{"formula": "tetragonal Mn2B", "sg": "I4/mcm", "xc": "PBEsol+DMFT", "largest lasting moment of a d shell in the paramagnet [μB]": 0.369, "largest instantaneous moment of a d shell [μB]": 1.976, "mass enhancement of the quasiparticles": 1.464}
{"formula": "monoclinic ordered SiTe0.5S1.5", "sg": "C2", "xc": "PET-OMAD-S (machine-learned potential)", "bulk modulus [GPa]": 24}
{"formula": "tetragonal LaY2Cu", "sg": "P4/mmm", "xc": "DFT-LDA", "remark": "doubtful: it relaxed to a cell whose proportions differ from the given one's by over 8%", "volume [Å³ per atom]": 25.1}
{"formula": "rhombohedral CaFeF6", "sg": "R-3", "xc": "SOGGA11", "remark": "doubtful", "volume [Å³ per atom]": 16.7}
{"formula": "tetragonal ordered Mg0.4Cd0.6Te", "sg": "I-4m2", "case": "+1.6% uniaxial strain along [100]", "xc": "HSE06 hybrid DFT", "calculated smallest direct gap [eV]": 2.083, "expt.": "Mg0.4Cd0.6Te (alloy, F-43m): band gap = 2.35 eV (film, 5 K)"}
{"formula": "K2BaTa2O7", "sg": "I4/mmm", "case": "at 4 GPa", "xc": "HSE06 hybrid DFT", "remark": "without LO-TO splitting", "highest zone-center phonon frequency [cm⁻¹]": 853}
{"formula": "L21 Co2MnSb", "case": "at 3 GPa", "xc": "DFT-LDA", "volume [Å³ per atom]": 12.4}
{"formula": "tetragonal CaWO4", "sg": "I41/a", "case": "+2.25% shear strain between [110] and [001]", "xc": "r2SCAN meta-GGA", "remark": "without LO-TO splitting", "highest zone-center phonon frequency [cm⁻¹]": 925, "expt.": "unstrained CaWO4 (scheelite, I41/a): highest zone-centre phonon = 912 cm⁻¹ (quoted from earlier observation)"}
{"formula": "rhombohedral Ca2Co3Au", "sg": "R-3m", "xc": "DFT-LDA", "formation energy [eV per atom]": -0.13}
{"formula": "TiNiAs", "sg": "P63/mmc", "case": "on the lattice of HfNiAs", "xc": "HSE12s", "net magnetic moment [μB per atom]": 0.05}
{"formula": "RbLi2CuSe2", "sg": "I4mm", "xc": "SCAN+rVV10", "volume [Å³ per atom]": 24.1}
{"formula": "hexagonal KBrCl2", "sg": "P63/mmc", "case": "on the lattice of RbBrCl2", "xc": "DFT (PBEsol)", "static dielectric constant": 7.0}